When a sheet of GeBiSbTe4 (+2% biaxial strain in its plane) is calculated with HSE06@PBE, the theoretical minimum direct band gap is 0.817 eV. When ordered SnS0.75Se0.25 (space group Imm2) is calculated with rev-vdW-DF2, the longest S–neighbour distance in the first coordination sphere is 2.942 angstrom. We ran WC on NaBeSb (space group P63/mmc) ((0001) plane strained biaxially by -2.4%) and found that its theoretical minimum direct band gap is 1.350 eV. We ran DFT (PBE) on ordered Ge0.5Si0.5O2 (space group C2) ((001) plane strained biaxially by -1.6%) and found that its E_strain is 1.795 meV per atom and its mean in-plane stress (negative in compression) is -1.157 GPa. When a 2D sheet of ordered Ta2Se0.5S0.5 is calculated with SCAN, the theoretical bandgap is 0.00 eV. We ran DFT (PBEsol) on Li2TaNbO6 (space group P4/m) and found that its theoretical bandgap is 2.01 eV. When In5Al2PAs6 (space group Imm2) is calculated with DFT (PBE), the formation enthalpy is -0.31 eV/atom. When γ-SnF2 (space group P41212) is calculated with PBE0@PBE, the theoretical bandgap is 4.79 eV. We ran DFT (PBE) on Fe4Co3Ni (space group I4/mmm) (+2.4% biaxial strain in the (100) plane) and found that its total magnetic moment per atom is 2.15 μ_B/atom. We ran revPBE+D3(BJ) on wurtzite AlSb and found that its G_H is 30.42 GPa, its Young's modulus E in the Hill approximation is 77.68 GPa, its c11 is 102.9 GPa, its c12 is 40.43 GPa and its c13 is 28.22 GPa. Experiment gives AlSb (F-43m) a shear modulus of 32.5 GPa (isotropic average) and a Young's modulus of 83 GPa (polycrystal, 298 K). We ran DFT-LDA on AgPd6AuSn4 (space group P-3m1) (at 6 gigapascals) (remark: doubtful) and found that its near-Fermi-level density of states (DOS, window half-width ≈ 0.4 eV) is 0.362 states/eV per atom. We ran optB88-vdW on ordered AlSb0.75P0.25 (space group P-43m) and found that its volume per atom is 27.9 Å^3/atom. We ran AM05 on B1 ZrN and found that its c44 is 125.1 GPa, its Poisson's ratio (Voigt–Reuss–Hill average) is 0.247, its longitudinal sound speed in the polycrystalline material is 8.103 km s⁻¹, its aggregate shear-wave velocity V_S is 4.694 km s⁻¹ and its θ_D from elastic constants is 681.8 K. Experiment gives it a C44 of 138 GPa (295 K, neutron scattering), a Poisson's ratio of 0.22 (sound velocity) and a Debye temperature of 515 K (calorimetric). When ordered Mg0.5Zn0.5O (space group P4/mmm) is calculated with MACE-MPA-0 (machine-learned potential), the energy relative to the C2/m ordering is -3.196 meV per atom. We ran DFT (PBEsol) on HgP2 (space group P43212) and found that its G_H is 32.56 GPa, its Young's modulus E in the Hill approximation is 83.90 GPa, its c11 is 93.84 GPa, its c12 is 47.38 GPa and its c13 is 50.26 GPa. We ran PBE+D3(BJ) on AlPS2Te2 (space group C2) and found that its harmonic mean of the directional hole effective masses is 0.826 m_0, its G_H is 7.00 GPa and its Young's modulus E in the Hill approximation is 18.06 GPa. We ran DFT (r2SCAN) on TiO2 (space group P3221) ((0001) plane strained biaxially by +2.4%) and found that its E_strain is 4.998 meV per atom and its mean in-plane stress (negative in compression) is 1.722 GPa. When CdHgZn2Se4 (space group P3m1) is calculated with Stillinger-Weber (force field), the volume per atom is 25.2 Å^3/atom. We ran DFT (PBEsol) on double perovskite Cs2NaScCl6 (space group Fm-3m) and found that its Poisson's ratio (Voigt–Reuss–Hill average) is 0.262, its longitudinal sound speed in the polycrystalline material is 3.526 km s⁻¹, its aggregate shear-wave velocity V_S is 2.003 km s⁻¹ and its θ_D from elastic constants is 217.8 K. When In4AlGaSe3S3 (space group Cm) ((001) plane strained biaxially by -1%) is calculated with HSE06@PBE, the theoretical minimum direct band gap is 2.176 eV. When B2Te5 (space group I4/m) is calculated with HSE03, the theoretical bandgap is 0.97 eV. When NbV2MoO6 (space group R3) is calculated with DFT (PBEsol) (remark: doubtful), the total magnetic moment per atom is 0.19 μ_B/atom. When Cs2AuSbCl6 (space group P4/mmm) is calculated with DFT (PBEsol), the formation enthalpy is -1.21 eV/atom. When W2MoO9 (space group P4/mmm) is calculated with RPBE, the near-Fermi-level density of states (DOS, window half-width ≈ 0.4 eV) is 0.093 states/eV per atom. When Ca2ZrSnO6 (space group I4/m) is calculated with PBE0@PBE, the theoretical minimum direct band gap is 6.756 eV. When Pd2Si (space group P63/mmc) (at the lattice parameters of Ni2Si) is calculated with DFT (r2SCAN), the mean nearest-neighbour distance is 2.311 angstrom and the average distance from the Pd site to its first coordination shell is 2.500 angstrom. When In2Ga2AlAs5 (space group R3m) (uniaxial [1-100] strain of +2%) is calculated with PET-MAD-S 1.6 (machine-learned potential), the E_strain is 2.693 meV per atom and the tension-positive uniaxial stress is 1.722 GPa. We ran PBE+U on Bi4CrAl7O18 (space group P2) and found that its theoretical band gap on the k-point mesh, which may exceed the true gap (0 if below 0.1 eV) is 2.50 eV. When AlB4N4As (space group Cm) is calculated with GFN1-xTB (tight binding), the volume per atom is 12.4 Å^3/atom. We ran DFT (r2SCAN) on Sr3Mn2O8 (space group R-3m) and found that its cell parameter a is 5.528 angstrom, its c-axis length is 20.29 angstrom, its D_calc is 4.645 g/cc and its mean nearest-neighbour distance is 1.871 angstrom. When Hf2Zr3Ti3N8 (space group P2/m) is calculated with SevenNet-l3i5 (machine-learned potential), the G_H is 124.6 GPa and the Young's modulus E in the Hill approximation is 320.6 GPa. When Sn4ZnSe5 (space group I4/mmm) (at 3 GPa) is calculated with PET-OMAD-S (machine-learned potential), the volume per atom is 23.6 Å^3/atom.